Computed values

monoclinic Pb<sub>4</sub>SnS<sub>5</sub> [C2/m] by hybrid DFT (HSE06) -> theoretical band-gap energy 0.6 eV; vs expt.: Pb0.8Sn0.2S (alloy, Pnma): band gap = 1.22 eV (295 K, diffuse reflectance)
monoclinic SrLa<sub>2</sub>Al<sub>2</sub>Ge<sub>4</sub> [Cm] by DFT (r2SCAN) -> nearest-neighbor distance averaged over Sr atoms 3.084 Å, nearest-neighbor distance averaged over La atoms 3.148 Å
rhombohedral YBiO<sub>3</sub>(0001) surface [R-3], 19.7 Å thick by DFT-LDA -> electron affinity (EA) 3.9 eV
monoclinic La<sub>6</sub>Te<sub>3</sub>SeS<sub>2</sub> [C2/m] by PET-MAD-S 1.6 (machine-learned potential) -> Hill shear modulus 31.40 GPa, Hill Young's modulus E<sub>H</sub> 81.36 GPa, isotropic Poisson ratio (VRH) 0.295, v<sub>L</sub> (polycrystal) 4.160 km s⁻¹, polycrystalline transverse sound velocity 2.241 km s⁻¹, θ<sub>D</sub> from the mean sound velocity 239.5 K